Calculated properties

Compound & Space group & System & Functional & Remark & Result & expt. \\
\hline
SnHfZr2Te8 & P2/m, monoclinic & - & GGA-PBEsol & doubtful: it includes the strain energy of another functional's geometry & E_f -0.61 eV per atom & - \\
wurtzite gallium(III) nitride & - & - & GW (G₀W₀@PBEsol) & - & calculated minimum direct energy gap 3.128 eV & band gap = 3.44 eV (direct) \\
In8Zr & I4/mmm, tetragonal & - & DFT-LDA & - & average volume per atom 23.2 Å3/atom & - \\
ilmenite-type zinc metasilicate & - & +1.5% [1-100] uniaxial strain, lateral dimensions fixed & MACE-MPA-0 (machine-learned potential) & - & strain energy per atom 2.381 meV per atom; uniaxial normal stress (compression negative) 5.361 GPa & - \\
CoIr & P6_3/mmc, hexagonal & (0001) in-plane biaxial strain of +3.6%, no out-of-plane cell relaxation & GGA-PBE & not the ground state & mean density of states in a window of roughly ±0.2 eV centred on E_F 1.539 states/eV per atom; mean Fermi speed 2.817 10⁵ m/s; spin polarization P close to the Fermi level -22.28 %; maximum site-projected spin moment 1.782 μB; strain energy per atom 61.79 meV per atom; average in-plane normal stress (+ tensile, − compressive) 18.89 GPa & - \\
magnesium sulphide & P3m1, trigonal & +1% (0001) biaxial strain & GGA-PBE & - & ε_⊥ (normal to the (0001) plane) -0.792 % & - \\
SC16 GaAs & Pa-3 & - & DFT-LDA & doubtful & lowest zone-center optical phonon frequency (negative if imaginary) 61.69 cm-1 & - \\
AlTlMg2Cl8 & Cmmm, orthorhombic & at a pressure of 1.5 GPa & GGA-PBEsol & - & electron effective mass 0.55 mₑ & - \\
FeCo & P2_1/m, monoclinic & - & GGA-PBEsol & - & length of lattice vector a 2.439 Å; lattice parameter b 3.961 Å; cell length c 4.644 Å; crystal density 8.638 g/cm3; avg. NN distance r_NN 2.402 Å; lattice angle β of the conventional cell 100.5 degrees & FeCo (phase not stated): density = 8.3 g/cm³ (Permendur, nominal 50% Co) \\
Bi2As2SeTe5 & - & free-standing 2D crystal, at the lattice parameters of Bi2Sb2SeTe5 & optB86b-vdW & doubtful & ionisation energy 5.19 eV & - \\
sylvite (muriate of potash) & - & - & GLLB-SC & - & calculated E_gap 9.90 eV & band gap = 8.7 eV (rock salt, mostly low-temperature values) \\
TiHfSSe3 & P3m1, trigonal & uniaxially strained by -0.75% along [11-20] & PBE+D3(BJ) & - & length of lattice vector a 3.575 Å; cell length c 11.80 Å; crystal density 6.327 g/cm3; avg. NN distance r_NN 2.558 Å; shortest bond length from Hf to its first coordination sphere 2.516 Å; maximum first-shell bond length around hafnium 2.655 Å & - \\
polar orthorhombic zirconium oxide & - & (100) in-plane biaxial strain of +2%, no out-of-plane cell relaxation & DFT-LDA & doubtful & electron effective mass 1.64 mₑ & - \\
Al2GaInN4 & P-42m, tetragonal & +4.5% (100) biaxial strain & DFT-LDA & - & harmonic average of the effective mass of holes over crystal directions 0.454 mₑ; strain energy per atom 30.71 meV per atom; average in-plane normal stress (+ tensile, − compressive) 9.059 GPa & - \\
TaCrP8 & C2 & +1% biaxial strain in the (001) plane & GGA-PBEsol & - & maximum first-shell bond length around phosphorus 2.480 Å; ε_⊥ (normal to the (001) plane) -0.392 % & - \\
GeMoCSn & P3m1 & - & SevenNet-l3i5 (machine-learned potential) & - & elastic modulus C11 115.9 GPa; elastic modulus C12 78.53 GPa; elastic modulus C13 68.68 GPa; elastic modulus C33 152.4 GPa; elastic modulus C44 -0.76 GPa & - \\
CdHgS2 & P3m1 & - & GGA-PBEsol & - & length of lattice vector a 4.150 Å; cell length c 6.750 Å; crystal density 6.220 g/cm3; avg. NN distance r_NN 2.534 Å; shortest bond length from Hg to its first coordination sphere 2.544 Å; maximum first-shell bond length around mercury 2.552 Å & - \\
PbSi3Ge4 & P3m1, trigonal & - & GGA-PBE & - & average volume per atom 24.4 Å3/atom & - \\
CrNaSe2 & R-3m, rhombohedral & +3% (0001) biaxial strain & mBJ & - & maximum site-projected spin moment 2.879 μB & unstrained CrNaSe2 (R-3m): ordered moment = 2.3 μB (for Cr, neutron diffraction) \\
Ni2SrB2O7 & C2, monoclinic & - & PBE+U & - & net magnetization 0.00 Bohr magnetons per atom & - \\
TiOHCl & Pmm2, orthorhombic & +0.8% (001) biaxial strain & DFT-LDA & doubtful & average volume per atom 11.3 Å3/atom & - \\
CrWO4 & Cmmm, orthorhombic & - & PBE+U & - & calculated lowest unoccupied minus highest occupied band energy on the Brillouin-zone sampling grid (can exceed the band gap, 0 if smaller than 0.1 eV) 1.65 eV & - \\
RbO4Cl & F-43m, cubic & -1.2% (001) biaxial strain & GGA-PBE & - & average volume per atom 19.7 Å3/atom & unstrained RbO4Cl (F-43m): volume = 18.65 Å³/atom (diffraction) \\
ordered HfS0.5Se1.5 & P3m1, trigonal & (0001) in-plane biaxial strain of -1.5%, no out-of-plane cell relaxation & PBE+D3(BJ) & - & lowest zone-center optical phonon frequency (negative if imaginary) 25.27 cm-1 & - \\
NbTaO5 & Pmc2_1, orthorhombic & uniaxially strained by -1.5% along [100] & r²SCAN & doubtful & electron effective mass 0.72 mₑ & - \\
ZrSnS4 & - & sheet & r²SCAN & - & length of lattice vector a 3.669 Å; lattice parameter b 6.441 Å; avg. NN distance r_NN 2.560 Å; out-of-plane distance between the outermost atoms 2.906 Å; shortest bond length from S to its first coordination sphere 2.558 Å; maximum first-shell bond length around sulfur 2.624 Å & - \\
BaLuPI2 & P-6m2, hexagonal & at a pressure of 6 GPa & rVV10 & - & calculated minimum direct energy gap 0.433 eV & - \\
germanium(II) sulfide & - & free-standing 2D crystal, +2.4% in-plane biaxial strain & GGA-PBE & - & harmonic average of the effective mass of holes over crystal directions 0.815 mₑ; strain energy per atom 6.033 meV per atom; avg. in-plane σ_2D (tension > 0) 0.921 N/m & - \\
SnMg2GeN4 & Pc, monoclinic & (001) in-plane biaxial strain of +2%, no out-of-plane cell relaxation & GGA-PBE & - & electron effective mass 0.19 mₑ & - \\
Ru2Ti2CN & I-4m2, tetragonal & - & DFT-LDA & - & E_f -0.61 eV per atom & - \\
CdCl2 & - & sheet, -0.8% biaxial strain in its plane & GGA-PBEsol & - & lowest zone-center optical phonon frequency (negative if imaginary) 125.3 cm-1 & - \\
PbZnS2 & R3m & - & GGA-PBE & - & electron effective mass 0.46 mₑ & - \\